First-principles data

With r²SCAN, we obtain for GdYP$_{2}$ (space group R-3m, no. 166) ((0001) biaxial strain, ε = +2.4%) a magnetization M of 1.75 μB per atom.
Calculations on VBiO3 (space group Pm-3m) (on the lattice of AlBiO3) with AM05 yield a magnetization M of 0.00 μB per atom.
Calculations on LaLuRu2O6 (space group R3) with r²SCAN yield a magnetization M of 0.20 μB per atom.
Calculations on ReAu$_{3}$Cu (space group C2/c, no. 15) ((100) biaxial strain, ε = -1%) with GGA-PBEsol yield a magnetization M of 0.24 μB per atom.
With r²SCAN+rVV10, we obtain for CoGeO$_{2}$ (space group Cm, no. 8) (remark: not the ground state) a magnetization M of 0.00 μB per atom.
Calculations on VP$_{2}$O$_{6}$F$_{2}$ (space group P-3, no. 147) with rev-vdW-DF2 yield a magnetization M of 0.09 μB per atom.
Calculations on KV2S2O (space group P4/mmm) (+1.6% biaxial strain in the (001) plane, other dimensions held) with HSE yield a magnetization M of 0.00 μB per atom.
Calculations on V3Se4Te2 (space group P3m1) with rev-vdW-DF2 yield a magnetization M of 0.29 μB per atom.
With BEEF-vdW, we obtain for Zr$_{3}$Ti$_{3}$CN$_{2}$ (space group P31m, no. 157) a magnetization M of 0.12 μB per atom.
With vdW-DF2, we obtain for Fe3Co3Ni4 (space group P3m1) a magnetization M of 1.39 μB per atom. Experiment gives Fe3Co3Ni4 (alloy, Fm-3m) a saturation moment per atom of 1.459 μB (saturation magnetisation from 60-300 K extrapolated to 0 K).
With rev-vdW-DF2, we obtain for SrAcFeO4 (space group I4mm) (spins parallel) a magnetization M of 0.50 μB per atom.
Calculations on ε-Co (space group P4$_{1}$32, no. 213) ((110) biaxial strain, ε = -4.5%) with GGA-PBEsol yield a magnetization M of 1.59 μB per atom. Experiment gives unstrained Co (P63/mmc) a saturation moment per atom of 1.8 μB (saturation magnetization).
Calculations on NiIn2SnO6 (space group R3) with HSE12 yield a magnetization M of 0.20 μB per atom.
Calculations on TiZnSn (space group P63/mmc) with PBEsol+SOC yield a magnetization M of 0.27 μB per atom.
Calculations on Cu6CoNi (space group P-6m2) with GGA-PBEsol yield a magnetization M of 0.21 μB per atom.
With rVV10, we obtain for NpPt$_{2}$Ge$_{2}$ (space group I4/mmm, no. 139) (remark: not the ground state; doubtful: it relaxed to a cell whose proportions differ from the given one's by over 8%) a magnetization M of 0.83 μB per atom.
With GGA-PBEsol, we obtain for HfFeSb (space group P63mc) a magnetization M of 0.30 μB per atom.
Calculations on NbFe$_{6}$Ge$_{4}$Si$_{2}$ (space group P6/mmm, no. 191) with HSE12s yield a magnetization M of 0.00 μB per atom.
With HSE, we obtain for Co$_{2}$SbPO$_{6}$ (space group Cmcm, no. 63) (remark: not the ground state) a magnetization M of 0.60 μB per atom.
With r²SCAN, we obtain for CaCu$_{3}$SiGe$_{3}$O$_{12}$ (space group R-3, no. 148) a magnetization M of 0.15 μB per atom.
With r²SCAN, we obtain for Co$_{3}$PtNi$_{2}$ (space group P2/m, no. 10) (under uniaxial strain of +2.25% in the [010] direction) a magnetization M of 1.28 μB per atom.
Calculations on MoNi$_{7}$ (space group Fm-3m, no. 225) with r²SCAN yield a magnetization M of 0.26 μB per atom.
Calculations on La2Mn2O5 (space group Pbam) (+4.5% shear strain between [001] and [010]) with r²SCAN yield a magnetization M of 0.89 μB per atom.
Calculations on Ti$_{3}$Co$_{8}$Al (space group P3m1, no. 156) with GGA-PBEsol yield a magnetization M of 0.28 μB per atom.
Calculations on Mg$_{2}$MoInO$_{6}$ (space group R3, no. 146) ((0001) biaxial strain, ε = +1%) with LDA yield a magnetization M of 0.10 μB per atom.
With HSE, we obtain for FeTeMoO6 (space group P21212) (remark: not the ground state) a magnetization M of 0.44 μB per atom.
Calculations on CmPt2 (space group Fd-3m) (+1% uniaxial strain along [111], other dimensions held) with GGA-PBEsol yield a magnetization M of 2.32 μB per atom.
With HSE, we obtain for Y$_{2}$MnZrS$_{6}$ (space group R3, no. 146) ((10-10) biaxial strain, ε = -1.6%) a magnetization M of 0.50 μB per atom.
With GGA-PBEsol, we obtain for Y4FeRuCo2 (space group Pm) (-0.75% biaxial strain in the (010) plane) a magnetization M of 0.25 μB per atom.
With rev-vdW-DF2, we obtain for TiMnTe4 (space group C2/m) (at 4 GPa) a magnetization M of 0.41 μB per atom.
With PBEsol+SOC, we obtain for VNiSi$_{3}$ (space group Cmmm, no. 65) a magnetization M of 0.25 μB per atom.
With LDA, we obtain for FeB (space group Cmcm, no. 63) (magnetic ordering: 120° spiral) a magnetization M of 0.00 μB per atom. In experiments on FeB (Pnma), the saturation moment per atom is 0.56 μB (extrapolated to 0 K).